DFT results

Formula	Space group	System	Method	Remark	Volume [Å³/atom]	experiment
rhombohedral LiVO2	R-3m, #166	-2% uniaxial strain along [0001]	GGA-PBEsol	-	8.1	-
monoclinic Pd2TeSeS2	Pc, #7	+1.2% uniaxial strain along [001]	PET-MAD-S 1.6 (machine-learned potential)	-	23.3	-
WMoS4	P-6m2	+2% biaxial strain in the (0001) plane	PET-OMAD-S+D3(BJ) (machine-learned potential)	-	16.9	-
hexagonal SnC	P63mc, #186	at 4 GPa	PET-OMat-S (machine-learned potential)	-	15.9	-
TiAlNb5Ru7	Amm2	-	PET-OMat-S (machine-learned potential)	-	15.6	-
CO2	I-42d	-	rVV10	-	7.8	CO2 (Pa-3): volume = 14.82 Å³/atom (150 K, diffraction)
orthorhombic MoRu2IrO8	Pmmm, #47	-	GGA-PBE	-	10.9	-
trigonal Zn5HgS6	P3m1, #156	-	r²SCAN	-	20.5	-
rhombohedral Zn3InScO6	R3m, #160	-	r²SCAN	-	12.6	-
InGa2AlAs4	R3m	-	r2SCAN+D3(BJ)	-	23.8	-
orthorhombic Au12Sn3Sb	Pmm2, #25	-	MACE-MPA-0 (machine-learned potential)	-	19.8	-
monoclinic Mn2P2O7	P21/c, #14	-	LDA	not the ground state	10.9	Mn2P2O7 (C2/m): volume = 11.45 Å³/atom (diffraction)
tetragonal MoSi2	-	+1.5% biaxial strain in the (110) plane	MACE-MPA-0 (machine-learned potential)	-	13.9	unstrained MoSi2 (I4/mmm): volume = 13.42 Å³/atom (diffraction)
monoclinic Cs3CrGe2O7	C2/c, #15	-	PBE+U	-	21.4	-
tetragonal SnGeSi14	P-42m, #111	-	GFN1-xTB (tight binding)	-	22.6	-
monoclinic NbWTi2O8	Pm, #6	-	MACE-MPA-0 (machine-learned potential)	-	11.7	-
hexagonal WSnS4	P-6m2, #187	at 1.5 GPa	rev-vdW-DF2	-	19.4	-
orthorhombic NbMoC2	Pmm2, #25	-0.5% biaxial strain in the (001) plane	r²SCAN	-	10.9	-
orthorhombic HInO2	Pmn21, #31	-	PET-OMAD-S (machine-learned potential)	-	9.9	volume = 9.80 Å³/atom (diffraction)
ThO2	Pnma	-	GGA-PBEsol	-	13.4	ThO2 (Fm-3m): volume = 14.63 Å³/atom (diffraction)
monoclinic Ti2PtNiSi4	Pm, #6	+0.5% biaxial strain in the (001) plane	PET-OMat-S (machine-learned potential)	-	15.0	-
orthorhombic Hf3NbO8	Pmm2, #25	-	SevenNet-0 (machine-learned potential)	-	11.2	-
rhombohedral GeSi7	R3, #146	-	GFN1-xTB (tight binding)	-	20.5	-
tetragonal KLaTi2O6	I-42m, #121	-0.8% biaxial strain in the (001) plane	PET-OMat-S (machine-learned potential)	-	12.0	-
cubic TbYNi4	F-43m, #216	+1% biaxial strain in the (001) plane	PET-OMat-S (machine-learned potential)	-	15.4	-
Mg2SSe	P3m1	-	PET-MAD-S 1.6 (machine-learned potential)	-	24.5	-
MoReS4	P-3m1	at 6 GPa	PBE+D3(BJ)	-	15.6	-
trigonal WSSe	P-3m1, #164	+1.5% uniaxial strain along [11-20]	GFN1-xTB (tight binding)	-	18.1	-
tetragonal Pb2TiHfO6	P4/mmm, #123	-	SevenNet-l3i5 (machine-learned potential)	-	13.4	-
rhombohedral LiBS2	R3m, #160	-	GGA-PBEsol	-	14.8	-
tetragonal ThPt2Si2	I4/mmm, #139	-1.2% biaxial strain in the (100) plane	PET-MAD-S 1.6 (machine-learned potential)	-	17.4	-
trigonal MgZnO2	P3m1, #156	P3m1 order with 33% unlike pairs	MACE-MPA-0 (machine-learned potential)	-	12.3	-